DFT results

- InAlSb2 (P-4m2): Boltzmann equation in r²SCAN ratio of coherence conductivity κc to total lattice thermal conductivity κL at 300 K (BTE with the r2SCAN functional) 0.21 %, κL anisotropy (max/min) at 300 K from the r²SCAN phonon BTE 1.29, minimum over directions of the r2SCAN lattice thermal conductivity (LTC) at 300 K 14.2 W/(m·K), average phonon linewidth-to-frequency ratio at 300 K from the Boltzmann transport equation with r2SCAN 0.51 %, isotropic average of the lattice thermal conductivity tensor at 300 K (Boltzmann transport, r2SCAN meta-GGA) 17.05 W/(m·K)
- cristobalite-type germanium oxide (P41212): Boltzmann equation in r²SCAN ratio of coherence conductivity κc to total lattice thermal conductivity κL at 300 K (BTE with the r2SCAN functional) 5.83 %, κL anisotropy (max/min) at 300 K from the r²SCAN phonon BTE 1.66, lattice thermal conductivity along the least conductive direction at 300 K (BTE, r2SCAN) 5.32 W/(m·K), average phonon linewidth-to-frequency ratio at 300 K from the Boltzmann transport equation with r2SCAN 1.99 %, isotropic average of the lattice thermal conductivity tensor at 300 K (Boltzmann transport, r2SCAN meta-GGA) 6.48 W/(m·K), isotropically averaged lattice contribution to the thermal conductivity for a crystallite size of 20 nm at 300 K (DFT, r2SCAN) 3.35 W/(m·K) [experimental value: GeO2 (P42/mnm): thermal conductivity 52.9 W/(m K) (film, 1100 nm, along c, 300 K, time-domain thermoreflectance)]
- Gd6WO12 (R-3): Boltzmann equation in r²SCAN ratio of coherence conductivity κc to total lattice thermal conductivity κL at 300 K (BTE with the r2SCAN functional) 11.00 %, mean relative phonon linewidth at 300 K (r2SCAN) 2.6 %
- strontium metaborate (SrB2O4) (Pbcn): Boltzmann equation in r²SCAN ratio of coherence conductivity κc to total lattice thermal conductivity κL at 300 K (BTE with the r2SCAN functional) 6.82 %, κL anisotropy (max/min) at 300 K from the r²SCAN phonon BTE 4.44, minimum over directions of the r2SCAN lattice thermal conductivity (LTC) at 300 K 2.11 W/(m·K), average phonon linewidth-to-frequency ratio at 300 K from the Boltzmann transport equation with r2SCAN 4.03 %, isotropic average of the lattice thermal conductivity tensor at 300 K (Boltzmann transport, r2SCAN meta-GGA) 4.64 W/(m·K)
- NaZn2GaTe4 (I-42m): Boltzmann equation in r²SCAN ratio of coherence conductivity κc to total lattice thermal conductivity κL at 300 K (BTE with the r2SCAN functional) 3.90 %, κL anisotropy (max/min) at 300 K from the r²SCAN phonon BTE 1.15, lattice thermal conductivity along the least conductive direction at 300 K (BTE, r2SCAN) 1.90 W/(m·K), average phonon linewidth-to-frequency ratio at 300 K from the Boltzmann transport equation with r2SCAN 1.76 %, average κL (r2SCAN, 300 K) 2.1 W/(m·K)
- Sc2GaP (Cmcm): Boltzmann equation in r²SCAN+rVV10 ratio of coherence conductivity κc to total lattice thermal conductivity κL at 300 K (BTE with the r2SCAN functional) 1.19 %, average phonon linewidth-to-frequency ratio at 300 K from the Boltzmann transport equation with r2SCAN 0.66 %
- CrGeS3 (R-3): Boltzmann equation in r²SCAN+rVV10 ratio of coherence conductivity κc to total lattice thermal conductivity κL at 300 K (BTE with the r2SCAN functional) 1.00 %, mode-averaged phonon linewidth normalized by frequency at 300 K in r2SCAN with van der Waals corrections 0.5 %
- orthorhombic iron disilicide: Boltzmann equation in r²SCAN ratio of coherence conductivity κc to total lattice thermal conductivity κL at 300 K (BTE with the r2SCAN functional) 3.00 %, κL anisotropy (max/min) at 300 K from the r²SCAN phonon BTE 1.02, lattice thermal conductivity along the least conductive direction at 300 K (BTE, r2SCAN) 26.55 W/(m·K), average phonon linewidth-to-frequency ratio at 300 K from the Boltzmann transport equation with r2SCAN 0.30 %, average κL (r2SCAN, 300 K) 26.9 W/(m·K) [experimental value: thermal conductivity 4 W/(m K) (β, 300 K, lattice part)]
- CaMg5Bi4 (P-3m1): Boltzmann equation in r²SCAN+rVV10 ratio of coherence conductivity κc to total lattice thermal conductivity κL at 300 K (BTE with the r2SCAN functional) 8.34 %, ratio of the largest to the smallest principal lattice thermal conductivity at 300 K in r2SCAN with van der Waals interactions 1.13, mode-averaged phonon linewidth normalized by frequency at 300 K in r2SCAN with van der Waals corrections 4.6 %
- In2AsP (P-4m2): Boltzmann equation in r²SCAN+rVV10 ratio of coherence conductivity κc to total lattice thermal conductivity κL at 300 K (BTE with the r2SCAN functional) 0.00 %, κL anisotropy (max/min) at 300 K from the r²SCAN phonon BTE 1.07, lattice thermal conductivity along the least conductive direction at 300 K (BTE, r2SCAN) 36.00 W/(m·K), average phonon linewidth-to-frequency ratio at 300 K from the Boltzmann transport equation with r2SCAN 0.80 %, isotropic average of the lattice thermal conductivity tensor at 300 K (Boltzmann transport, r2SCAN meta-GGA) 37.78 W/(m·K)
- Tm3Sc2Al3O12 garnet: Boltzmann equation in r²SCAN ratio of coherence conductivity κc to total lattice thermal conductivity κL at 300 K (BTE with the r2SCAN functional) 21.17 %, κL anisotropy (max/min) at 300 K from the r²SCAN phonon BTE 1.00, lattice thermal conductivity along the least conductive direction at 300 K (BTE, r2SCAN) 4.35 W/(m·K), average phonon linewidth-to-frequency ratio at 300 K from the Boltzmann transport equation with r2SCAN 1.88 %, isotropic average of the lattice thermal conductivity tensor at 300 K (Boltzmann transport, r2SCAN meta-GGA) 4.35 W/(m·K), isotropically averaged lattice contribution to the thermal conductivity for a crystallite size of 20 nm at 300 K (DFT, r2SCAN) 1.96 W/(m·K)
- Bi2MgO6 (P-31m): Boltzmann equation in r²SCAN ratio of coherence conductivity κc to total lattice thermal conductivity κL at 300 K (BTE with the r2SCAN functional) 4.04 %, κL anisotropy (max/min) at 300 K from the r²SCAN phonon BTE 1.57, lattice thermal conductivity along the least conductive direction at 300 K (BTE, r2SCAN) 4.93 W/(m·K), average phonon linewidth-to-frequency ratio at 300 K from the Boltzmann transport equation with r2SCAN 2.50 %, average κL (r2SCAN, 300 K) 6.81 W/(m·K)
- cristobalite-type boron arsenate: Boltzmann equation in r²SCAN ratio of coherence conductivity κc to total lattice thermal conductivity κL at 300 K (BTE with the r2SCAN functional) 0.26 %, κL anisotropy (max/min) at 300 K from the r²SCAN phonon BTE 1.20, lattice thermal conductivity along the least conductive direction at 300 K (BTE, r2SCAN) 34.86 W/(m·K), average phonon linewidth-to-frequency ratio at 300 K from the Boltzmann transport equation with r2SCAN 0.70 %, average κL (r2SCAN, 300 K) 39.45 W/(m·K)
- SrO3 (Aea2): Boltzmann equation in r²SCAN ratio of coherence conductivity κc to total lattice thermal conductivity κL at 300 K (BTE with the r2SCAN functional) 11.37 %, κL anisotropy (max/min) at 300 K from the r²SCAN phonon BTE 1.20, lattice thermal conductivity along the least conductive direction at 300 K (BTE, r2SCAN) 2.20 W/(m·K), average phonon linewidth-to-frequency ratio at 300 K from the Boltzmann transport equation with r2SCAN 7.72 %, average κL (r2SCAN, 300 K) 2.45 W/(m·K)
- MgCd2ZnTe4 (I-4): Boltzmann equation in r²SCAN+rVV10 ratio of coherence conductivity κc to total lattice thermal conductivity κL at 300 K (BTE with the r2SCAN functional) 2.00 %, κL anisotropy (max/min) at 300 K from the r²SCAN phonon BTE 1.08, lattice thermal conductivity along the least conductive direction at 300 K (BTE, r2SCAN) 4.38 W/(m·K), average phonon linewidth-to-frequency ratio at 300 K from the Boltzmann transport equation with r2SCAN 1.50 %, direction-averaged lattice thermal conductivity κL at 300 K from dispersion-corrected r2SCAN 4.61 W/(m·K)
- Zn2GaO2N (Cmc21): Boltzmann equation in r²SCAN ratio of coherence conductivity κc to total lattice thermal conductivity κL at 300 K (BTE with the r2SCAN functional) 0.66 %, κL anisotropy (max/min) at 300 K from the r²SCAN phonon BTE 1.21, lattice thermal conductivity along the least conductive direction at 300 K (BTE, r2SCAN) 33.13 W/(m·K), average phonon linewidth-to-frequency ratio at 300 K from the Boltzmann transport equation with r2SCAN 1.01 %, isotropic average of the lattice thermal conductivity tensor at 300 K (Boltzmann transport, r2SCAN meta-GGA) 36.90 W/(m·K), isotropically averaged lattice contribution to the thermal conductivity for a crystallite size of 20 nm at 300 K (DFT, r2SCAN) 6.76 W/(m·K)
- BaPo (Fm-3m): Boltzmann equation in r²SCAN ratio of coherence conductivity κc to total lattice thermal conductivity κL at 300 K (BTE with the r2SCAN functional) 1.00 %, κL anisotropy (max/min) at 300 K from the r²SCAN phonon BTE 1.00, lattice thermal conductivity along the least conductive direction at 300 K (BTE, r2SCAN) 5.60 W/(m·K), average phonon linewidth-to-frequency ratio at 300 K from the Boltzmann transport equation with r2SCAN 1.10 %, average κL (r2SCAN, 300 K) 5.6 W/(m·K)
- hexagonal lanthanum oxysulfide: Boltzmann equation in r²SCAN ratio of coherence conductivity κc to total lattice thermal conductivity κL at 300 K (BTE with the r2SCAN functional) 1.21 %, κL anisotropy (max/min) at 300 K from the r²SCAN phonon BTE 1.36, lattice thermal conductivity along the least conductive direction at 300 K (BTE, r2SCAN) 8.61 W/(m·K), average phonon linewidth-to-frequency ratio at 300 K from the Boltzmann transport equation with r2SCAN 1.70 %, isotropic average of the lattice thermal conductivity tensor at 300 K (Boltzmann transport, r2SCAN meta-GGA) 10.66 W/(m·K) [experimental value: thermal conductivity 0.05 W/(cm K), or 5 W/(m K) (hexagonal, single crystal)]
- Si2BP (I-42d): Boltzmann equation in r²SCAN ratio of coherence conductivity κc to total lattice thermal conductivity κL at 300 K (BTE with the r2SCAN functional) 0.29 %, κL anisotropy (max/min) at 300 K from the r²SCAN phonon BTE 1.02, lattice thermal conductivity along the least conductive direction at 300 K (BTE, r2SCAN) 161.65 W/(m·K), average phonon linewidth-to-frequency ratio at 300 K from the Boltzmann transport equation with r2SCAN 0.19 %, isotropic average of the lattice thermal conductivity tensor at 300 K (Boltzmann transport, r2SCAN meta-GGA) 162.63 W/(m·K)
- Ba3Ga3TaSi2O14 (P321): Boltzmann equation in r²SCAN ratio of coherence conductivity κc to total lattice thermal conductivity κL at 300 K (BTE with the r2SCAN functional) 12.76 %, κL anisotropy (max/min) at 300 K from the r²SCAN phonon BTE 1.50, minimum over directions of the r2SCAN lattice thermal conductivity (LTC) at 300 K 2.52 W/(m·K), average phonon linewidth-to-frequency ratio at 300 K from the Boltzmann transport equation with r2SCAN 2.37 %, isotropic average of the lattice thermal conductivity tensor at 300 K (Boltzmann transport, r2SCAN meta-GGA) 2.95 W/(m·K)
- CdBe4Te5 (I-4m2): Boltzmann equation in r²SCAN ratio of coherence conductivity κc to total lattice thermal conductivity κL at 300 K (BTE with the r2SCAN functional) 0.75 %, κph anisotropy (most conductive over least conductive direction) at T = 300 K in r2SCAN 2.61, minimum over directions of the r2SCAN lattice thermal conductivity (LTC) at 300 K 5.27 W/(m·K), mean relative phonon linewidth at 300 K (r2SCAN) 0.6 %, isotropic average of the lattice thermal conductivity tensor at 300 K (Boltzmann transport, r2SCAN meta-GGA) 10.94 W/(m·K)
- Cd2Sn2SbP3 (C2): Boltzmann equation in r²SCAN ratio of coherence conductivity κc to total lattice thermal conductivity κL at 300 K (BTE with the r2SCAN functional) 0.00 %, κL anisotropy (max/min) at 300 K from the r²SCAN phonon BTE 1.25, lattice thermal conductivity along the least conductive direction at 300 K (BTE, r2SCAN) 7.84 W/(m·K), average phonon linewidth-to-frequency ratio at 300 K from the Boltzmann transport equation with r2SCAN 0.80 %, isotropic average of the lattice thermal conductivity tensor at 300 K (Boltzmann transport, r2SCAN meta-GGA) 8.80 W/(m·K)
- magnesium orthosilicate (Mg2SiO4) (Fd-3m): Boltzmann equation in r²SCAN ratio of coherence conductivity κc to total lattice thermal conductivity κL at 300 K (BTE with the r2SCAN functional) 1.95 %, κL anisotropy (max/min) at 300 K from the r²SCAN phonon BTE 1.00, lattice thermal conductivity along the least conductive direction at 300 K (BTE, r2SCAN) 33.37 W/(m·K), mean relative phonon linewidth at 300 K (r2SCAN) 0.8 %, isotropic average of the lattice thermal conductivity tensor at 300 K (Boltzmann transport, r2SCAN meta-GGA) 33.37 W/(m·K) [experimental value: Mg2SiO4 (forsterite, Pnma): thermal conductivity 3.3 W/(m K) (ceramic)]
- InGaAl2O6 (C2/c): Boltzmann equation in r²SCAN ratio of coherence conductivity κc to total lattice thermal conductivity κL at 300 K (BTE with the r2SCAN functional) 8.19 %, κL anisotropy (max/min) at 300 K from the r²SCAN phonon BTE 1.42, lattice thermal conductivity along the least conductive direction at 300 K (BTE, r2SCAN) 5.42 W/(m·K), average phonon linewidth-to-frequency ratio at 300 K from the Boltzmann transport equation with r2SCAN 2.37 %, average κL (r2SCAN, 300 K) 6.31 W/(m·K)